Formula	Symmetry	Case	Functional	Remark	Result	experiment
3R-WS$_2$	R3m	[11-20]–[1-100] shear strain: +2.4%	r2SCAN+D3(BJ)	without LO-TO splitting	highest zone-center phonon 439 cm⁻¹	unstrained WS2 (P63/mmc): highest zone-centre phonon = 438.3 cm⁻¹ (powder, 300 K, infrared reflectance)
ScPd5Sb	P4/mmm	-	r²SCAN	-	phonon-limited resistivity at 300 K 16 μΩ cm	-
BaPtSe$_6$	P-1	-	PBE0-1/3	-	calculated band gap 2.8 eV	-
Ag$_2$CdSiSe$_3$Te	Cm	ε$_{biax}$ = +1.5% in the (100) plane	DD-PBE0	-	calculated band gap 1.0 eV	-
CrPt$_3$	Pm-3m	at the lattice parameters of CrAu$_3$	HSE06	-	lowest optical phonon at the zone centre (negative if imaginary) 85.12 cm⁻¹	-
Ca$_2$MgPAs	Cmc2$_1$	-	HLE17	-	electron effective mass 0.47 electron masses	-
Pb3SnSTeSe2	Pmm2	-	SOGGA11	-	energy of mixing from SnPb3STe3 and SnPb3SSe3 in the Pmm2 structure 14.09 meV/atom	-
ordered Sr$_{0.8}$Ba$_{0.2}$O	I4/mmm	-	PBEsol	-	hole mass (harmonic mean over directions) 0.832 m_e; shear modulus (Hill average) 52.16 GPa; Young's modulus (Hill average) 130.8 GPa; elastic constant C11 157.5 GPa; elastic constant C12 60.72 GPa	-
La$_2$PdCuGe$_2$	P-6m2	uniaxial strain ε = +2.4% along [1-100]	LDA	-	density of states within about 0.2 eV of the Fermi level 0.656 states/eV per atom	-
Y$_2$InCu$_3$	P4mm	at the lattice parameters of Y$_2$AgCu$_3$	PBEsol	-	density of states within about 0.2 eV of the Fermi level 0.492 states/eV per atom; Drude plasma energy (mean over directions) 3.897 eV; Drude plasma energy (in the basal plane) 4.276 eV; Drude plasma energy (along c) 2.999 eV; resistivity times mean free path, ρλ (mean over directions) 15.25 10⁻¹⁶ Ω m²; resistivity times mean free path, ρλ (in the basal plane) 12.62 10⁻¹⁶ Ω m²	-
GaAl$_2$As$_3$	I-4m2	ε$_{biax}$ = +2.4% in the (110) plane, all other strains zero	GFN1-xTB (tight binding)	-	energy relative to the unstrained cell 10.40 meV/atom; mean in-plane stress, positive in tension 2.905 GPa	-
Zr3RuPd2Al3	P-62m	-	r2SCAN-L	doubtful: it includes the strain energy of another functional's geometry	formation energy -0.7 eV per atom	-
CsRbNaAlH$_6$	F-43m	-	r²SCAN	-	volume 15 Å³ per atom	-
CaLaPdAu	F-43m	-	PBEsol	-	volume 23 Å³ per atom	-
InP	P4$_2$/mnm	-	GFN1-xTB (tight binding)	-	volume 28 Å³ per atom	InP (F-43m): volume = 25.41 Å³/atom (diffraction)
Al$_6$Si$_5$	R-3c	ε$_{biax}$ = -2.4% in the (0001) plane	PBEsol	without LO-TO splitting	highest zone-center phonon 454 cm⁻¹	-